First-principles data

* SiSn in Pmma, -1% [010] uniaxial strain: GFN1-xTB (tight binding) (remark: without LO-TO splitting) highest zone-center phonon 461 cm-1
* In2ScAlO4 in P-3m1: HSE computed band gap 0.00 eV
* TiNb3Ru8 in P-4m2: optB88-vdW density of states within about 0.4 eV of the Fermi level 1.217 states/eV per atom
* HfAuGa in P-6m2, (0001) plane strained biaxially by +3%: GGA-PBE volume 18.9 Å³/atom
* Bi2FeAlO6 in P4/mmm, at 8 GPa: PET-OMat-S (machine-learned potential) volume 10.7 Å³/atom
* MgSn3O4 in Pm: GGA-PBEsol hole mass (harmonic mean over directions) 0.908 m_e
* Ga2Al2N3As in Pm, -1% uniaxial strain along [100]: PET-OMAD-S (machine-learned potential) energy relative to the unstrained cell 0.815 meV/atom, uniaxial stress, positive in tension -2.042 GPa
* TiTaRuPt in Pmmm: GGA-PBEsol bulk modulus 247 GPa
* NaAgO in I4/mmm, -1% [001] uniaxial strain: HSE06@PBE computed smallest direct gap 2.515 eV
* Ge2BiSb3Te8 in Pm, (001) plane strained biaxially by -2%: PBE0@PBE (remark: doubtful: the step to a band edge, which was taken from another method's bands, may not hold here) computed band gap 0.92 eV
* CoNiAl2 in P4/mmm: GGA-PBE volume 11.9 Å³/atom
* Hf3Zr2O10 in I4/mmm: GGA-PBEsol computed smallest direct gap 3.513 eV
* In5P3Sb2 in Cm, (001) plane strained biaxially by +1.2%: GGA-PBEsol volume 29.1 Å³/atom
* CaCuP in P63/mmc: r²SCAN lattice constant a 4.014 Å, lattice constant c 7.901 Å, density 4.054 g/cm³, mean distance to the nearest neighbour 2.560 Å, shortest distance from Ca to its first shell of neighbours 3.045 Å, longest distance from Ca to its first shell of neighbours 3.045 Å [experiment: a = 4.056, c = 7.805 Å (powder XRD)]
* ZrMoS4 in P-6m2: DFT-LDA formation energy -1.20 eV/atom
* SrGeO3 in R32, at 20 GPa: MACE-MPA-0 (machine-learned potential) volume 11.7 Å³/atom [experiment: SrGeO3 (C2/c) at ambient pressure: volume = 15.91 Å³/atom (293 K, diffraction)]